* potassium vanadium niobium oxide (K2VNbO6) (Fm-3m, no. 225): DFT-LDA theoretical minimum vertical band gap 0.526 eV
* germanium: r2SCAN+rVV10 V/N 23 Å³/atom [expt.: volume 22.63 Å³/atom (diffraction)]
* MoO2Se (P4/mmm): SCAN (remark: doubtful: it includes the strain energy of another functional's geometry) formation energy per atom -1.3 eV atom⁻¹
* HfN (P-6m2): r2SCAN meta-GGA V/N 12 Å³/atom [expt.: HfN (Fm-3m): volume 11.53 Å³/atom (diffraction)]
* zinc aluminate spinel, +1.5% biaxial strain in the (001) plane: rigid-ion Morse (force field) V/N 9 Å³/atom [expt.: unstrained ZnAl2O4 (Fd-3m): volume 9.44 Å³/atom (diffraction)]
* Fe2SrP4O14 (P-1, no. 2), -3% biaxial strain in the (001) plane: rSCAN (remark: not the ground state; doubtful) conduction-band effective mass 7.76 m_0
* barium chromium manganese oxide (Ba2CrMnO6) (Fm-3m, no. 225): PBE+U net magnetization 0.1 μB per atom
* Hf3CN2 (Cmmm): r2SCAN+rVV10 (remark: doubtful: it includes the strain energy of another functional's geometry) E − E(I4/mmm ordering) -0.387 meV per atom